Calculated properties

PET-OMat-S (machine-learned potential) gives Co1 Ni2 Pd1 (P4/mmm, no. 123) a formation energy of 0.05 eV per atom.

MACE-MPA-0 (machine-learned potential) predicts that Nb2 Pt3 Ru6 Ta1 (C2/m, no. 12) has a formation energy of -0.41 eV per atom.

DFT-r2SCAN gives Al1 Ba3 O5 (I4/mcm, no. 140) a formation energy of -2.83 eV per atom.

AM05 predicts that Al1 Ru1 Ta1 (Cmcm, no. 63) has a formation energy of -0.37 eV per atom.

DFT-r2SCAN gives F2 H1 Na1 (P6_3/mmc, no. 194) a formation energy of -2.39 eV per atom. Experiment gives F2 H1 Na1 (R-3m) a formation enthalpy of -920.5 kJ/mol (298.15 K, evaluated thermochemical table).

DFT-PBEsol predicts that Ag1 Al2 Au1 Se4 (I-4, no. 82) has a formation energy of -0.50 eV per atom.

DFT-PBEsol predicts that Au2 Mg1 O4 Si1 (C2/m, no. 12) has a formation energy of -1.69 eV per atom.

rVV10 gives Ge2 Se3 (R-3m, no. 166) a formation energy of -0.18 eV per atom.

DFT-PBEsol gives As1 B4 N1 P2 (Cm, no. 8) a formation energy of -0.25 eV per atom.

DFT-PBEsol gives Ag1 Ca2 Cu1 La2 P4 (Cm, no. 8) a formation energy of -1.03 eV per atom.

DFT (LDA) gives Hg4 Pb1 Se4 Te1 (Imm2, no. 44) a formation energy of -0.15 eV per atom.

vdW-DF3-opt2 gives Ge1 Zn3 (Pm-3m, no. 221) a formation energy of 0.13 eV per atom.

AM05 predicts that Al1 Ca1 Ni3 Zn1 (P2/m, no. 10) has a formation energy of -0.33 eV per atom.

rSCAN gives B1 Ga1 Li2 S4 (I-4, no. 82) (remark: doubtful: it includes the strain energy of another functional's geometry) a formation energy of -1.05 eV per atom.

DFT-r2SCAN predicts that Ba1 Ni1 (P6_3/mmc, no. 194) has a formation energy of 0.07 eV per atom.

r2SCAN+rVV10 predicts that TaRu5 (Cmmm) has a formation energy of -0.10 eV per atom.

DFT-PBEsol predicts that Li2 Pb1 Pt1 Sr1 (I4mm, no. 107) has a formation energy of -0.43 eV per atom.

PET-OMAD-S (machine-learned potential) gives Cl3 In1 Tl1 (R3, no. 146) a formation energy of -1.01 eV per atom.

WC gives Al5 Si3 Sr2 (P-4m2, no. 115) a formation energy of -0.21 eV per atom.

DFT-r2SCAN predicts that C1 Na1 O3 (R-3c, no. 167) has a formation energy of -1.40 eV per atom.

vdW-DF2 gives Pt1 S3 Se5 Ti3 (P3m1, no. 156) a formation energy of -1.02 eV per atom.

r2SCAN+rVV10 predicts that Al4 Cu1 Pt1 Ta4 (Amm2, no. 38) (remark: doubtful: it includes the strain energy of another functional's geometry) has a formation energy of -0.37 eV per atom.

PET-MAD-S 1.6 (machine-learned potential) gives zinc blende Si0.5Ge0.5 a formation energy of 0.01 eV per atom.

MACE-MPA-0+D3(BJ) (machine-learned potential) predicts that As2 O1 Se2 (C2/m, no. 12) has a formation energy of -0.42 eV per atom.

SevenNet-0 (machine-learned potential) gives Al3 Bi4 Ga2 P1 (R3m, no. 160) a formation energy of -0.02 eV per atom.

DFT-HSE06 predicts that Al8 Ni1 Sc2 (P4/mmm, no. 123) has a formation energy of -0.52 eV per atom.

PET-OMAD-S (machine-learned potential) predicts that Li3Hf2ZrSe6 (P-31m) has a formation energy of -1.36 eV per atom.

PET-OMAD-S (machine-learned potential) gives Ag1 In2 Sn1 (Cm, no. 8) a formation energy of 0.03 eV per atom.

optB88-vdW predicts that MgCd3S3Se (Cm) (remark: doubtful: it includes the strain energy of another functional's geometry) has a formation energy of -0.92 eV per atom.

HSE06+D3(BJ) gives Pt1 Se6 Ti1 Zr1 (P3m1, no. 156) a formation energy of -1.08 eV per atom.

DFT-PBEsol gives Cd6SSeTe4 (P3m1) a formation energy of -0.43 eV per atom.

DFT (LDA) predicts that Cu2 Ge1 S3 (Cmc2_1, no. 36) (remark: doubtful: it includes the strain energy of another functional's geometry) has a formation energy of -0.39 eV per atom. In the lab, Cu2 Ge1 S3 (Cc) shows a formation enthalpy of -226 kJ/mol (298 K, EMF).